crystal; symmetry; theory; remark; result; measured
beta-Si3N4; P63/m; RPBE; doubtful: it includes the strain energy of another functional's geometry; formation energy per atom -0.82 eV atom⁻¹; formation enthalpy -828 kJ/mol (powder, 298.15 K, fluorine combustion calorimetry)
Zr4O7Te; Pmm2; GGA-PBEsol; -; "crystallographic density Dx 5.949 g/cc; mean nearest-neighbour distance 2.106 Å; a-axis length 3.494 Å; lattice constant b 3.769 Å; lattice parameter c 12.81 Å; ⟨d⟩ from the Te site to its 2 NNs 2.771 Å"; -
VNF; Cmmm; GGA-PBE; not the ground state; calculated band gap Eg 0.00 eV; -
HfMoCSi; R3m; GGA-PBEsol; -; V/N 14.0 A^3/atom; -